trigonal Ga₃NPAs in P3m1, S-on-P substitution (S(P)), 1 in 4 by DFT-PBE => D(E) averaged from about 0.4 eV below to about 0.4 eV above E_F 0.086 states/eV per atom
monoclinic SnCa₄Sr₄Ge₃ in Pm by RPBE+D3 => average electron effective mass 0.21 m_0
rhombohedral MgCa₃LiB₃N₆ in R-3m, O-on-N substitution (O(N)), 1 in 12 by PBE0 (remark: doubtful) => calculated largest gap near E_F 1.708 eV
orthorhombic NbTa₂Si₆ in C222, Al-on-Si substitution (Al(Si)) (next to 3 Nb, 9 Si and 2 Ta), 4.17% Al by DFT (r2SCAN) => D(E) averaged from about 0.4 eV below to about 0.4 eV above E_F 0.286 states/eV per atom
HfPb2Si3N8 in Pm by DFT-PBE (remark: doubtful) => m_h* (harmonic average over directions) 1.326 m_0
tetragonal Ti₂PbBaO₆ in I4mm by DFT-PBEsol => static relative permittivity 186
trigonal GeSi₃C₃Sn in P3m1, P-on-Si substitution (P(Si)) (next to 1 C), 1 in 12 by DFT-PBE (remark: doubtful) => ΔE_sub 0.3 eV
rhombohedral ordered AlP₀.₄As₀.₆ in R3m, (11-20) surface plane, 6.0 Å film by DFT (r2SCAN) => ionisation energy 5.6 eV
trigonal ordered Hg₀.₅Zn₀.₅S in P3m1, (11-20) surface plane, 5.9 Å film by HSE06@PBE => ionisation energy 6.7 eV
tetragonal ordered Nb₀.₅Ta₀.₅C in P4/mmm, (110) surface plane, 6.7 Å film by DFT-PBEsol => average nearest-neighbor distance 2.148 Å, film thickness t from the outermost nuclear positions 4.613 Å, minimum nearest-neighbour distance 2.071 Å
alpha-Sb₂Te₃, I-on-Te substitution (I(Te)) (3-fold site), 1 in 21 by PBE+D3(BJ) => lattice parameter a 4.313 Å, c 29.86 Å, mean dopant-site bond length (CN = 3) 3.213 Å, lattice volume change on a per-atom basis 0.836 %
zinc-blende CdTe in F-43m by PBE+D3(BJ) => bulk modulus B_0 39 GPa [expt.: bulk modulus 42.4 GPa (cubic, 298 K)]
tetragonal CsO₂ in I4/mmm, (001) surface plane, 7.1 Å film by DFT-PBE => work function 3.6 eV
trigonal Sn₂AgPd₂ in P3m1, neutral Pd monovacancy (V(Pd)) (next to 3 Ag, 3 Pd and 5 Sn), 30-atom cell by DFT-PBEsol => D(E) averaged from about 0.4 eV below to about 0.4 eV above E_F 0.341 states/eV per atom
trigonal NbTaN in P31m by LAK => D(E) averaged from about 0.4 eV below to about 0.4 eV above E_F 0.350 states/eV per atom
stishovite (SiO₂) in P4₂/mnm, (001) surface plane, 4.0 Å film by PBEsol+D3 => calculated energy gap 2.0 eV [expt.: bulk SiO2 (P42/mnm): optical gap 8.75 eV (single crystal, 290 K, optical absorption threshold)]
alpha-Bi₂Mg₃ in P-3m1, (11-20) surface plane, 9.4 Å film by PBE+D3(BJ) => ionisation energy 4.1 eV
orthorhombic PdPtSi₂ in Pmc2₁ by DFT-PBE => D(E) averaged from about 0.2 eV below to about 0.2 eV above E_F 0.247 states/eV per atom
trigonal ordered AlSe₀.₇₅S₀.₂₅ in P3m1, neutral Se monovacancy (V(Se)) (site 3 of 3), 32-atom cell by hybrid DFT (HSE06) => calculated largest gap near E_F 1.281 eV, calculated E_LUMO − E_HOMO 1.281 eV
Tl3AsSe2S in Cm, (010) surface, 9.6 Å film by WC => E_vac − E_CBM 3.3 eV
tetragonal MgLiN in P4₂/mmc, (101) surface plane, 5.8 Å film by DFT-PBEsol => ionisation energy 3.3 eV
MgZn2O3 in P3m1, neutral O vacancy (site 5 of 6), 36-atom cell, from the pure elements by DFT-PBE => defect formation energy 4.3 eV
orthorhombic ordered Ni₂Ge₀.₅Si₀.₅ in Pmn2₁, (100) surface plane, 5.6 Å film by DFT-PBEsol => average nearest-neighbor distance 2.310 Å, film thickness t from the outermost nuclear positions 4.110 Å, minimum nearest-neighbour distance 2.243 Å
orthorhombic Al₃YN₄ in Cmmm by hybrid DFT (HSE06) => calculated energy gap 2.9 eV